Computed values

FeSi8As7S8 (P1) | r2SCAN+rVV10 | V/N 22.2 A^3/atom
CrHf7O16 (P1) | MS2 | V/N 11.1 A^3/atom
ordered Zr0.5Ti0.5B2 (P6/mmm) | r2SCAN+rVV10 | V/N 9.4 A^3/atom
YNiCu (Cmcm) | r²SCAN | V/N 16.7 A^3/atom
CaSn2I6 (R-3m) | rev-vdW-DF2 | V/N 40.7 A^3/atom
CuSn2Sb3 (R3m) | r2SCAN+rVV10 | V/N 25.7 A^3/atom
Ta6Nb3Ru (P2_1/m) | r²SCAN | V/N 17.5 A^3/atom
Pb15RhTe24 (P1) | r2SCAN+rVV10 | V/N 33.3 A^3/atom
SrGa2 (strontium digallide) (P6/mmm) | r²SCAN | V/N 25.7 A^3/atom
Ti2CP (P6_3/mmc) | r²SCAN | V/N 12.6 A^3/atom
Y4Al3Si (Imm2) | r²SCAN | V/N 24.2 A^3/atom
KSrNb2O6 (P4/mmm) | r2SCAN+rVV10 | V/N 12.9 A^3/atom
half-Heusler ZrPdSn | r²SCAN | V/N 21.4 A^3/atom [experiment: volume = 21.05 Å³/atom (diffraction)]
Mg14HgFeSi8O32 (P-1) | r2SCANh | V/N 10.5 A^3/atom
NaZr4S8 (R-3m) | r²SCAN | V/N 24.4 A^3/atom
Cu8TiGe7O8N8 (Cm) | r2SCANh | V/N 13.4 A^3/atom
Sr24Hf5MoO36 (P-3) | r2SCAN0 | V/N 15.4 A^3/atom
Sr3WO6 (tristrontium tungstate) (R-3) | HSE | V/N 15.9 A^3/atom
SrCu2O4 (I4_1/a) | GGA-PBEsol | V/N 11.9 A^3/atom
Y6WO12 (R-3) | r2SCAN+rVV10 | V/N 13.4 A^3/atom [experiment: volume = 13.48 Å³/atom (diffraction)]
LaCo2B2 (I4/mmm) | r²SCAN | V/N 13.2 A^3/atom
Y4Se3S2 (C2/m) | GGA-PBEsol | V/N 24.6 A^3/atom
RbSnIO6 (P6322) | r²SCAN | V/N 17.1 A^3/atom
Cu7InP16 (P1) | r²SCAN | V/N 17.4 A^3/atom